{"formula": "Ag2CdGeO4", "sg": "P4/nbm", "xc": "r²SCAN", "calculated density [g/cm^3]": 7.01, "decomposition energy ΔE_d (compound minus competing phases) [meV per atom]": 138, "cohesive energy of the solid [eV/atom]": 3.71}
{"formula": "NiCoIr₂O₆", "sg": "P2/m", "xc": "r²SCAN+U", "total magnetic moment per atom [μB/atom]": 0.00}
{"formula": "hexagonal MnNiGa", "sg": "P6₃/mmc", "case": "(101̄3)-oriented surface", "xc": "r²SCAN", "WF [eV]": 4.27}
{"formula": "Tm₂GeTe₄", "sg": "P2/c", "xc": "r²SCAN+rVV10", "remark": "4f levels left out", "calculated E_g (direct) [eV]": 0.83}
{"formula": "bismuth sulfide iodide", "sg": "P3m1", "xc": "r²SCAN+rVV10", "formation energy [eV/atom]": -0.46, "measured": "BiSI (Pnma): formation enthalpy = -116.3 kJ/mol (powder, 298 K, decomposition pressure measurements)"}
{"formula": "YMgScZrO6", "sg": "R3", "xc": "r²SCAN", "calculated band gap [eV]": 4.97}
{"formula": "titanite-type CaSi2O5", "sg": "C2/c", "xc": "r²SCAN", "calculated density [g/cm^3]": 3.65, "decomposition energy ΔE_d (compound minus competing phases) [meV per atom]": 63, "cohesive energy of the solid [eV/atom]": 6.30}
{"formula": "Mg₃Co₂", "sg": "P4₁32", "case": "(1 1 0)-oriented surface", "xc": "r²SCAN", "WF [eV]": 3.49}